Calculated properties

berlinite (aluminium orthophosphate) (space group P3221, No. 154) | HSE06@PBE | computed smallest valence-to-conduction band gap at the same k-point 7.702 eV
Al2AsSb (space group P-4m2, No. 115), under uniaxial strain of -2% in the [100] direction | DFT-HSE06 | computed smallest valence-to-conduction band gap at the same k-point 1.288 eV
Al2Ga2SiO8 (space group C2/m, No. 12), under uniaxial strain of +1.6% in the [100] direction | DFT-PBE | computed smallest valence-to-conduction band gap at the same k-point 3.418 eV
t-elemental selenium, uniaxially strained by +3% along [11-20], zero transverse strain | DFT (LDA) | computed smallest valence-to-conduction band gap at the same k-point 0.462 eV [measured: unstrained Se (P3221): smallest direct gap 1.95 eV (at an unstated temperature)]
SnGeSeTe (space group Pmn21, No. 31), under uniaxial strain of -0.75% in the [100] direction | HSE06@PBE | computed smallest valence-to-conduction band gap at the same k-point 0.904 eV
GeHf2N4 (space group Pm) | DFT-r2SCAN | computed smallest valence-to-conduction band gap at the same k-point 1.738 eV
monoclinic HfO2 (space group P21/c) | r2SCANh | computed smallest valence-to-conduction band gap at the same k-point 5.533 eV [measured: smallest direct gap 5.61 eV (monoclinic, powder, 300 K, diffuse reflectance)]
spinel sodium wolframate, uniaxially strained by -4.5% along [111], zero transverse strain | DFT (LDA) | computed smallest valence-to-conduction band gap at the same k-point 5.043 eV
zinc monoselenide (ZnSe) (space group P63mc, No. 186), fixed ZnS cell | PBE0@PBE | computed smallest valence-to-conduction band gap at the same k-point 3.679 eV [measured: unstrained ZnSe (wurtzite, P63mc): band gap 2.8 eV]
lithium gallium disulfide (LiGaS2) (space group P21, No. 4), under uniaxial strain of +1.2% in the [100] direction | HSE06@PBE | computed smallest valence-to-conduction band gap at the same k-point 3.473 eV [measured: LiGaS2 (Pna21): optical gap 4.02 eV (at 80 K, from a Tauc plot of absorption, on a single crystal)]
orthorhombic tridymite (silicon(IV) oxide) (space group C2221, No. 20), +2% equibiaxial strain in (001), other strain components zero | HSE06@PBE | computed smallest valence-to-conduction band gap at the same k-point 7.210 eV [measured: unstrained SiO2 (P42/mnm): optical gap 8.75 eV (single crystal, 290 K, optical absorption threshold)]
tin zirconium sulfide SnZr2S6, sheet | HSE06@PBE | computed smallest valence-to-conduction band gap at the same k-point 2.104 eV
Ge2SeTe (space group R-3m, No. 166) | DFT-PBEsol (remark: doubtful: the gap is so narrow that the bands may be crossed or inverted) | computed smallest valence-to-conduction band gap at the same k-point 0.095 eV
zinc telluride (ZnTe) (space group P6422, No. 181) | GW (G0W0@LDA) | computed smallest valence-to-conduction band gap at the same k-point 0.951 eV [measured: ZnTe (F-43m): band gap 2.26 eV (bulk)]
titanium(IV) oxybromide (TiOBr2) (space group P4/mmm, No. 123) | DFT-HSE06 | computed smallest valence-to-conduction band gap at the same k-point 1.649 eV
TlInClBr (space group P4mm, No. 99) | DFT-PBE | computed smallest valence-to-conduction band gap at the same k-point 1.771 eV
indium aluminum nitride InAlN2 (space group P-6m2, No. 187) | SCAN | computed smallest valence-to-conduction band gap at the same k-point 1.746 eV [measured: Al0.5In0.5N (alloy, wurtzite, P63mc): optical gap 2.56 eV (film, sputtered on sapphire, degenerate n-type 10^20-10^21 cm-3, Burstein-Moss shifted)]
δ-GaSe (space group P63mc), +1.5% biaxial strain in the (0001) plane | PBE+D3(BJ) | computed smallest valence-to-conduction band gap at the same k-point 0.467 eV [measured: GaSe (P63mc): band gap 2.3 eV (film, 3 layers, 77 K, scanning tunnelling spectroscopy)]
AlBPSb (space group R3m, No. 160) | DFT (LDA) | computed smallest valence-to-conduction band gap at the same k-point 1.374 eV
Ge3Si3N8 (space group P-6), +1.5% biaxial strain in the (0001) plane | MS2 | computed smallest valence-to-conduction band gap at the same k-point 2.990 eV
gallium aluminum selenide GaAlSe3 (space group Cm, No. 8) | HSE06@PBE | computed smallest valence-to-conduction band gap at the same k-point 1.655 eV
hafnium tin oxide HfSn3O8 (space group Amm2, No. 38) | PBE0@PBE | computed smallest valence-to-conduction band gap at the same k-point 3.987 eV
Sn4S7Se (space group R3m, No. 160), under uniaxial strain of +2% in the [0001] direction | HSE06@PBE | computed smallest valence-to-conduction band gap at the same k-point 1.823 eV
carborundum (SiC) (space group P-6m2, No. 187), biaxially strained by +2.4% in the (0001) plane | HSE06@PBE | computed smallest valence-to-conduction band gap at the same k-point 2.409 eV [measured: unstrained SiC (cubic, F-43m): smallest direct gap 6.0 eV (300 K)]